| Compound | Space group | System | Method | Mean atomic volume [Å³ per atom] | experimental value |
|---|---|---|---|---|---|
| A15 Ti3Pt | - | - | PBEsol | 15 | volume = 15.91 Å³/atom (diffraction) |
| C14H12Cl6Si2 | P-1 | ε_biax = +1.5% in the (001) plane | r2SCAN+D3(BJ) | 13 | unstrained C14H12Cl6Si2 (P-1): volume = 13.78 Å³/atom (293 K, diffraction) |
| HfZrSnTe6 | P3m1 | - | r2SCAN+rVV10 | 32 | - |
| Ti3MoAl2 | Cmmm | ε_biax = +1.5% in the (100) plane | PBEsol | 16 | - |